Simulation summary

Cu3Au-type PdCu3 | EAM (force field) | volume 12.7 Å³ per atom; vs measured: volume 12.56 Å³/atom (diffraction)
tetragonal Ba3LaTa4Ir4 in I4mm, No. 107 | SG4 | volume 25.0 Å³ per atom
tetragonal Nb6ON5 in I4/mmm, No. 139 | PBEsol | volume 12.5 Å³ per atom
Lu5BiSe4 in Immm | r2SCAN | volume 23.6 Å³ per atom
orthorhombic MnMoAs2 in Pmn21, No. 31, spins parallel | LDA | volume 14.9 Å³ per atom
ThCr2Si2-type BaPd2As2 | PBEsol | volume 20.6 Å³ per atom
tetragonal U2Pt2In in P4/mbm, No. 127 | LDA (remark: not the ground state) | volume 20.6 Å³ per atom
trigonal SrY2S3 in P-3m1, No. 164, P-3m1 order with 33% unlike pairs | r2SCAN | volume 22.9 Å³ per atom
hexagonal PtCu6In in P-6m2, No. 187 | r2SCAN | volume 13.1 Å³ per atom
InZnSb in R3m | PBEsol | volume 24.6 Å³ per atom
rhombohedral K4CdCl6 in R-3c, No. 167, +3% biaxial strain in the (0001) plane | MACE-MPA-0 (machine-learned potential) | volume 31.7 Å³ per atom; vs measured: unstrained K4CdCl6 (R-3c): volume 28.19 Å³/atom (diffraction)
tetragonal TiPd2In in P4/mmm, No. 123 | HSE12s | volume 16.6 Å³ per atom
tetragonal AgCu2AsSe4 in P-42m, No. 111 | MS-B86bl (remark: doubtful: it relaxed to a cell whose proportions differ from the given one's by over 8%) | volume 21.8 Å³ per atom
orthorhombic YCoIr4 in Cmmm, No. 65, at 10 GPa | PBEsol | volume 15.5 Å³ per atom
rhombohedral Ga2Al2B3As7 in R3m, No. 160, at 10 GPa | r2SCAN | volume 17.2 Å³ per atom
trigonal Fe5Pb in P-3m1, No. 164 | PBEsol | volume 13.1 Å³ per atom
calcite-type FeBO3 in R-3c, No. 167 | SevenNet-0 (machine-learned potential) | volume 9.3 Å³ per atom; vs measured: volume 8.95 Å³/atom (diffraction)
orthorhombic Cu3Ta13 in Amm2, No. 38 | r2SCAN+SOC | volume 17.0 Å³ per atom
rhombohedral Ca3NiTiO6 in R-3c, No. 167 | MACE-MPA-0 (machine-learned potential) | volume 12.2 Å³ per atom
orthorhombic YBO2Se in Cmc21, No. 36, +2.4% uniaxial strain along [010] | HSE06 | volume 19.7 Å³ per atom
tetragonal NaPb2GaO4 in I-42m, No. 121 | r2SCAN | volume 17.4 Å³ per atom
Cr7Ga3 in C2/m, +4.5% uniaxial strain along [010] | PBEsol (remark: doubtful) | volume 12.8 Å³ per atom
rhombohedral CuSnBi in R-3m, No. 166 | LDA | volume 23.3 Å³ per atom
hexagonal BaHfAs2 in P63/mmc, No. 194 | vdW-DF2 | volume 28.8 Å³ per atom
tetragonal Cu12Zn3Sn in P4/mmm, No. 123 | PBEsol | volume 12.3 Å³ per atom
monoclinic HfVO4 in C2/m, No. 12 | HSE06 | volume 12.9 Å³ per atom
triclinic C14H18Br2At2N2 in P-1, No. 2 | PET-MAD-S 1.6 (machine-learned potential) | volume 13.8 Å³ per atom
C40 TaSi2 in P6422 | PBEsol | volume 14.3 Å³ per atom; vs measured: volume 14.47 Å³/atom (diffraction)
triclinic Ti4S6TeSe in P1, No. 1 | r2SCAN+D3(BJ) | volume 20.6 Å³ per atom
monoclinic As2Sb2Se3Te3 in P2/m, No. 10 | rVV10 | volume 29.5 Å³ per atom
tetragonal AgZnSbO4 in I-4, No. 82 | HSE06 | volume 17.0 Å³ per atom
tetragonal BaWO4, -2.4% uniaxial strain along [001] | HSE06 | volume 16.8 Å³ per atom